Calculated properties

| Formula | Space group | Case | Theory | Remark | Result | lab value |
|---|---|---|---|---|---|---|
| AlB3N2As2 | R3m | - | PBEsol | - | DOS within ~0.2 eV of E_F 0.077 states/eV per atom | - |
| hcp Cu | - | -2.4% biaxial strain in the (11-20) plane | PBEsol | - | lattice parameter along the a axis 2.497 Å; c lattice constant 4.020 Å; ρ 9.483 g/cm3; average distance from each atom to its closest neighbor 2.476 Å; smallest first-neighbour distance of copper 2.476 Å; distance from copper to the furthest atom in its first coordination sphere 2.595 Å | unstrained Cu (cubic, Fm-3m): density 8.93 g/cm³ (298 K) |
| In5P3As2 | R3m | +2.4% biaxial strain in the (0001) plane | GFN1-xTB (tight binding) | - | strain-induced change in total energy 9.845 meV atom⁻¹; mean in-plane stress (negative in compression) 2.402 GPa | - |
| InAg3 | P-6m2 | - | PET-OMAD-S (machine-learned potential) | - | Hill shear modulus 30.14 GPa; Young's modulus (Voigt–Reuss–Hill average) 81.26 GPa; elastic stiffness constant C11 124.8 GPa; elastic stiffness constant C12 71.29 GPa; elastic stiffness constant C13 67.21 GPa; elastic stiffness constant C33 141.6 GPa | InAg3 (alloy, P63/mmc): Young's modulus 82.3 GPa (303 K, nanoindentation) |
| AlSc2InN4 | P-4m2 | +1.5% biaxial strain in the (001) plane, other dimensions held | AM05 | - | calculated bandgap 1.65 eV | - |
| beta-CuCl | - | +1% biaxial strain in the (0001) plane | SevenNet-l3i5 (machine-learned potential) | - | strain-induced change in total energy 0.790 meV atom⁻¹; mean in-plane stress (negative in compression) 0.652 GPa | - |
| MoW3O12 | I4mm | -1.6% uniaxial strain along [110] | r2SCAN | - | conduction-band effective mass 0.27 m_e | - |
| LuLaS3 | P3m1 | - | PBE | without LO-TO splitting | ω_max(Γ) 278 1/cm | - |
| FeRuBi2O6 | R3 | -1.5% biaxial strain in the (0001) plane | PBE | - | magnetization M 0.39 μB/atom | - |
| Cd3S2Se | R3 | - | PBEsol | - | harmonic average of the effective mass of holes over crystal directions 0.257 m_e | - |
| Pt | - | - | TPSS | - | cell volume per atom 15.4 Å³/atom | volume 15.08 Å³/atom (diffraction) |
| 1T-HfS2 | - | -2% biaxial strain in the (0001) plane | PBE+D3(BJ) | - | strain-induced change in total energy 10.51 meV atom⁻¹; mean in-plane stress (negative in compression) -3.670 GPa | - |
| rock-salt SnSb | - | - | PBEsol | doubtful | DOS within ~0.2 eV of E_F 0.458 states/eV per atom | - |
| Ge4SSe3 | Pm | -0.75% uniaxial strain along [010] | rev-vdW-DF2 | - | cell volume per atom 22.8 Å³/atom | - |
| MoWN2 | P3m1 | - | PBEsol | - | frequency of the lowest Γ-point optical mode (negative values denote imaginary frequencies) 93.26 1/cm | - |
| V3S4Se2 | P-3m1 | - | LDA | doubtful: it includes the strain energy of another functional's geometry | E_form -0.88 eV per atom | - |
| RuPbO3 | Imma | - | HSEsol | - | magnetization M 0.40 μB/atom | - |
| TaW3GeSi7 | Cm | - | r2SCAN | - | cell volume per atom 13.9 Å³/atom | - |
| Mg3P2 | P-3m1 | - | PBEsol | - | elastic stiffness constant C13 33.25 GPa; elastic stiffness constant C33 104.0 GPa; elastic stiffness constant C44 33.21 GPa; Poisson's ratio (Voigt–Reuss–Hill average) 0.297; longitudinal wave velocity of the polycrystalline aggregate 6.700 km/s; aggregate shear-wave velocity V_S 3.601 km/s | - |
| PdPtSi2 | P2_1/m | +1.2% uniaxial strain along [001] | PBEsol | - | calculated bandgap 0.00 eV | - |
| ZrHfN2 | P-6m2 | - | PBE | doubtful | mean Fermi speed 4.721 10⁵ m/s | - |
| Ga6AlP3As4 | R3m | -1.5% uniaxial strain along [11-20] | PET-OMat-S (machine-learned potential) | - | cell volume per atom 22.3 Å³/atom | - |
| NiCo3Si8 | I4/mmm | +0.75% uniaxial strain along [110] | PBE | - | mean ε_trans -0.223 % | - |
| Cd3Pt3Ge2 | Pmm2 | - | PBE | - | E_form -0.10 eV per atom | - |
| 4H-Ge | - | +1% biaxial strain in the (0001) plane | Tersoff (force field) | - | strain-induced change in total energy 2.551 meV atom⁻¹; mean in-plane stress (negative in compression) 1.776 GPa | - |
| Zn2PI | - | isolated sheet | r2SCAN | doubtful | IP 4.04 eV | - |
| GaAl2ScO6 | R3 | - | r2SCAN | - | conduction-band effective mass 0.49 m_e | - |
| L10 CuNi | - | - | RPBE | doubtful: it includes the strain energy of another functional's geometry | E_form 0.06 eV per atom | - |
| LiCo2GaO4 | C2/m | +3% biaxial strain in the (001) plane | PBEsol | - | distance from lithium to the furthest atom in its first coordination sphere 2.111 Å; out-of-plane strain normal to (001) -2.752 % | - |
| CuCo | C2/m | - | MACE-MPA-0 (machine-learned potential) | - | cell volume per atom 11.5 Å³/atom | - |
| TiHfS4 | P-4m2 | - | r2SCAN | - | cell volume per atom 19.4 Å³/atom | - |
| HfNb3Si2C6 | P3m1 | - | PET-OMAD-S (machine-learned potential) | - | cell volume per atom 13.1 Å³/atom | - |